IrSn2 (space group No. 225)
functional: DFT-HSE06
remark: without LO-TO splitting
highest optical phonon frequency at Γ: 153 cm^-1

wurtzite zinc(II) oxide, [1-100], [11-20] shear strain component = +1.5%
functional: DFT-PBEsol
remark: without LO-TO splitting
highest optical phonon frequency at Γ: 530 cm^-1
experiment: unstrained ZnO (P63mc): highest zone-centre phonon 551.7 cm⁻¹ (single crystal, 10 K, inelastic neutron scattering)

O12WY6 (space group No. 148), -1.2% axial strain in the [0001] direction
functional: PET-MAD-S 1.6 (machine-learned potential)
strain energy: 1.376 meV per atom
longitudinal stress in uniaxial tension (+) or compression (−): -2.728 GPa

Cs2ZnF4 (space group I4/mmm)
functional: DFT-PBEsol
lowest ω_opt(Γ) (< 0 if imaginary): 61.63 cm^-1
mean electronic dielectric constant ε∞: 2.580
orientation-averaged phonon thermal conductivity at 300 K: 1.629 W/m·K
phonon thermal conductivity κph in the plane normal to c at 300 K: 1.951 W/m·K
c-axis component of the lattice thermal conductivity tensor at 300 K: 0.984 W/m·K
isotopically pure lattice thermal conductivity κ_pure at 300 K, averaged over x, y and z: 1.630 W/m·K

MoS3TeZr (space group No. 156)
functional: r²SCAN+SOC
calculated Eg: 0.0 eV

CoNi3 (space group I4/mmm)
functional: PET-OMat-S (machine-learned potential)
GH: 96.86 GPa
Young's modulus (Voigt–Reuss–Hill average): 248.8 GPa
elastic stiffness c11: 269.4 GPa
elastic stiffness c12: 153.6 GPa
elastic stiffness c13: 152.8 GPa
elastic stiffness c33: 270.8 GPa

Cd6SeS3Te2 (space group C2)
functional: DFT-r2SCAN
lowest ω_opt(Γ) (< 0 if imaginary): 36.67 cm^-1

stannite-type CdCu2SiTe4
functional: r²SCAN+D3(BJ)
cell volume per atom: 27 A^3/atom